First-principles data

r2SCAN+rVV10 run on SrNiIn4 in Cmcm, (110) surface, 4.3 Å film (remark: doubtful) finished: average DOS within approximately ±0.2 eV of the Fermi level = 0.673 states/eV per atom
r2SCAN meta-GGA run on Ti2W2C3 (titanium tungsten carbide) in C2/m, #12, (001) facet, d_slab = 10.3 Å finished: mean nearest-neighbour (NN) spacing = 2.044 Å, height difference between the highest and lowest nuclei in the film = 8.631 Å, minimum interatomic distance = 1.937 Å
HSE12s run on copper(II) tantalate(001) in P-1, #2, d_slab = 5.9 Å (remark: not the ground state; doubtful: it includes the strain energy of another functional's geometry) finished: surface energy = 1.4 J/m2
r2SCAN meta-GGA run on Ni3Cu7 in C2/m, (100) surface, 12.4 Å film finished: mean nearest-neighbour (NN) spacing = 2.441 Å, height difference between the highest and lowest nuclei in the film = 11.07 Å, minimum interatomic distance = 2.388 Å
PET-MAD-S 1.6+D3(BJ) (machine-learned potential) run on KHgSe (potassium mercury selenide) in C2/m, #12, (001) facet, d_slab = 14.5 Å finished: surface energy = 0.3 J/m2
DFT (PBEsol) run on Ti-Mo-Rh compound Ti3MoRh in Cmcm, #63, (001) facet, d_slab = 4.4 Å finished: surface energy = 2.3 J/m2
rVV10 run on W3TaS2Se6 in P-6m2, #187, phosphorus dopant on a selenium site (P_Se) (site 1 of 3), substituted fraction x = 1/18 finished: substitutional energy = 1.2 eV
HSE06 hybrid DFT run on SrSn2Se3 (strontium tin selenide) in C2/m, #12, bismuth dopant on a tin site (Bi_Sn), substituted fraction x = 1/10 finished: computed largest gap near EF = 0.613 eV, computed gap between the highest occupied and lowest unoccupied levels = 0.000 eV
r2SCAN meta-GGA run on RhNiP (rhodium nickel phosphide) in P4/nmm, #129, (100) facet, d_slab = 6.9 Å finished: mean nearest-neighbour (NN) spacing = 2.244 Å, height difference between the highest and lowest nuclei in the film = 5.281 Å, minimum interatomic distance = 2.213 Å
HISS+SOC run on GaSBr in Pmn2_1, #31, sheet, 2 monolayers finished: computed direct gap Eg,dir = 3.990 eV
HSE06 hybrid DFT run on CdAg2GeS4 in Pmn2_1, #31, mercury dopant on a cadmium site (Hg_Cd), substituted fraction x = 1/4 finished: substitutional energy = 1.1 eV
r2SCAN+rVV10 run on cubic indium(III) nitride, nickel dopant on an indium site (Ni_In), substituted fraction x = 1/16 finished: total magnetic moment per cell = 2.926 μB, maximum site-projected spin moment = 1.747 μB
WC run on Ag3Sc2AlO6 (silver scandium aluminum oxide) in C2/m, #12 (remark: doubtful) finished: directionally averaged hole effective mass (harmonic mean) = 2.151 mₑ
PET-MAD-S 1.6 (machine-learned potential) run on La3TiPd12 in P4/mmm, Sr substituting for La (site 1 of 2), 1 in 6 finished: substitutional energy = 1.4 eV
HSE06 hybrid DFT run on Ti-W compound TiW3 in R-3m, #166 finished: average DOS within approximately ±0.2 eV of the Fermi level = 0.671 states/eV per atom, ⟨vF⟩ = 5.373 10⁵ m/s
HSE06 hybrid DFT run on Ta4Rh in I4/m, (110) surface, 5.0 Å film finished: computed E_gap = 0.0 eV
r2SCAN+SOC run on La6In2O in Fm-3m, neutral In vacancy, 36-atom cell finished: average DOS within approximately ±0.4 eV of the Fermi level = 1.090 states/eV per atom
DFT (PBEsol) run on Li5NaTe2F2 in I4/mmm, #139 finished: bulk modulus K = 40 GPa
HSE06 hybrid DFT run on K3OBr in P4/mbm, (100) surface, 18.2 Å film finished: computed E_gap = 1.5 eV
r2SCAN+SOC run on Pt-Zn-In compound Pt9ZnIn2 in P4/mmm, #123, silver dopant on an indium site (Ag_In), substituted fraction x = 1/4 (remark: doubtful: it includes the strain energy of another functional's geometry) finished: substitutional energy = 1.9 eV
HSE06 hybrid DFT run on manganese monoxide in R-3m, #166, with -3.6% equibiaxial strain applied parallel to (0001) finished: computed largest gap near EF = 3.292 eV, computed gap between the highest occupied and lowest unoccupied levels = 3.292 eV, maximum site-projected spin moment = 4.497 μB [experimental value: unstrained MnO (Fm-3m): band gap 3.7 eV; unstrained MnO (R-3m): ordered moment 4.61 μB (for Mn, 2 K, neutron powder diffraction)]
r2SCAN+SOC run on A15 Mo3Sn in Pm-3n finished: average DOS within approximately ±0.4 eV of the Fermi level = 0.551 states/eV per atom
PET-MAD-S 1.6 (machine-learned potential) run on LaPdAuGe2 (lanthanum palladium gold germanide) in P4/nmm, #129 finished: frequency of the lowest Γ-point optical mode (negative values denote imaginary frequencies) = 51.81 1/cm
r2SCAN+rVV10 run on TiCrSiN in R3m, #160 finished: net magnetic moment μ = 0.6 μ_B/atom